At the DFT-PBEsol level, a (0001)-oriented surface of alpha-Hf (12.6 Å film) (remark: doubtful: it includes the strain energy of another functional's geometry) shows a surface energy γ of 1.9 J m⁻². According to PET-OMat-S+D3(BJ) (machine-learned potential), a 2D slab of MoSeTe [No. 156] (2 layers) has an energy of cleavage of 0.6 J m⁻². At the DFT-PBEsol level, tellurium on the bromine site (Te_Br) in Cs2IBr [No. 123] (1 in 8) (remark: doubtful) shows a highest spin moment of any atom of 0.419 μ_B. At the DFT (LDA) level, a (10-10)-oriented surface of CoAgSb2 [No. 164] (3.5 Å film) shows a density of states within about 0.2 eV of the Fermi energy of 1.150 states/eV per atom. At the DFT-PBEsol level, a neutral vacant germanium site (Va_Ge) (next to 1 C) in Ge3C [No. 160] (28-atom cell) shows a density of states within about 0.4 eV of the Fermi energy of 0.164 states/eV per atom. According to DFT-r2SCAN, sodium on the potassium site (Na_K) in phase III KNO3 (1 in 7) has a substitution energy of 0.5 eV. According to HSE06@PBE, a 2D slab of AgInI4 [No. 10] (1 layer) has a calculated smallest direct gap of 1.865 eV. According to DFT (LDA), tellurium on the sulfur site (Te_S) in Tl3SbS3 [No. 160] (1 in 12) (remark: doubtful: it includes the strain energy of another functional's geometry) has a substitution energy of 0.7 eV. At the DFT-PBEsol level, the neutral oxygen self-interstitial (O_i) in GeSi3O8 [No. 5] (24-atom cell, from the pure elements) shows an E_form of 1.8 eV. According to r2SCAN+rVV10, Ga2SeS [C2/m] has a conduction-band effective mass of 0.18 mₑ. At the PBE+D3(BJ) level, Sn3ZnO4 [I4mm] shows a volume of 17 Å³ per atom. At the DFT-PBE level, a sheet of PtSe2 shows an E_vac − E_VBM of 5.7 eV. According to r2SCAN+D3(BJ), a 2D slab of Pb3SnI8 [No. 10] (1 layer) (remark: doubtful: it includes the strain energy of another functional's geometry) has a ΔHf of -0.9 eV atom⁻¹. At the vdW-DF-cx level, rock salt NiO (remark: not the ground state) shows a density of states within about 0.2 eV of the Fermi energy of 0.823 states/eV per atom, a mean carrier speed at the Fermi energy of 3.196 10⁵ m/s, a spin polarization near the Fermi level of -13.91 % and a highest spin moment of any atom of 1.222 μ_B. Experiment gives it an ordered moment of 2.2 μB (for Ni, 300 K, magnetic X-ray scattering). At the DFT-PBE level, KYS2 [No. 166] shows a ΔHf of -1.9 eV atom⁻¹. At the CHGNet 0.3.0 (machine-learned potential) level, rutile VO2 [No. 136] (remark: doubtful: it relaxed to a cell whose proportions differ from the given one's by over 8%) shows a volume of 10 Å³ per atom. Measurements on VO2 (P42/mnm) find a volume of 9.77 Å³/atom (diffraction). At the DFT-PBE level, TiCrCo4 [No. 216] shows a cell length a of 6.616 Å. According to PET-OMat-S (machine-learned potential), In3AsP2 [No. 9] has a B0 of 54 GPa. According to DFT-PBE, α-LiAlO2 [No. 166] has a volume of 8 Å³ per atom. Experiment gives LiAlO2 (P41212) a volume of 10.43 Å³/atom (345 K, diffraction). According to PET-OMat-S (machine-learned potential), a (010)-oriented surface of ScAl3N4 [No. 8] (6.4 Å film) has a surface energy γ of 1.7 J m⁻². According to DFT-PBEsol, the (100) surface of WGe2 [I4/mmm] (6.6 Å film) has a density of states within about 0.2 eV of the Fermi energy of 0.745 states/eV per atom. According to r2SCAN+rVV10, a (100)-oriented surface of Nb2Mo3 [No. 12] (6.5 Å film) has a density of states within about 0.2 eV of the Fermi energy of 1.132 states/eV per atom. At the RPBE level, CsYCdSe3 [No. 63] shows a calculated bandgap energy of 2.3 eV. Measurements on it find an optical gap of 2.54 eV (for light along the 11.1 Å axis, at an unstated temperature, by optical absorption, on a single crystal). According to DFT-PBEsol, a (100) film of CdAl2 (about 7 Å thick ({110} on the underlying cubic axes), with Zn for the outermost Cd) has a work function Φ of 4.2 eV. At the DFT-PBE level, phosphorus on the tellurium site (P_Te) (3-fold site) in a sheet of Sb2Te3 (8.33% P) (remark: doubtful) shows a total spin moment ms of the cell of 0.118 μ_B and a highest spin moment of any atom of 0.009 μ_B. At the MACE-MPA-0 (machine-learned potential) level, a (11-20)-oriented surface of AgBiPI [No. 160] (4.1 Å film) shows a surface energy γ of 0.1 J m⁻². According to PW91, a neutral N vacancy (next to 2 Ga and 2 In) in InGaAlN3 [Imm2] (30-atom cell, from the pure elements) (remark: doubtful: it includes the strain energy of another functional's geometry) has an E_form of 2.1 eV. According to DFT-PBEsol, nitrogen on the oxygen site (N_O) in zincite (ZnO) (12.5% N) (remark: doubtful: the moment doesn't fit the electron count, so bands are partly filled on this k-mesh) has a total spin moment ms of the cell of 0.636 μ_B and a highest spin moment of any atom of 0.224 μ_B. At the DFT-PBEsol level, a (010)-oriented surface of MoPt2-type VPt2 [No. 71] (9.4 Å film) shows a surface energy γ of 3.1 J m⁻². According to MS2, a neutral Ga interstitial in Ga2CO [P3m1] (36-atom cell) has a density of states within about 0.4 eV of the Fermi energy of 0.057 states/eV per atom. At the DFT-PBE level, a 2D slab of SnSiS2Te2 (remark: doubtful) shows a work function Φ of 4.6 eV. At the SevenNet-0 (machine-learned potential) level, a neutral interstitial oxygen atom (O_i) in La2I3Br3 [No. 143] (24-atom cell, from the pure elements) shows an E_form of -1.5 eV.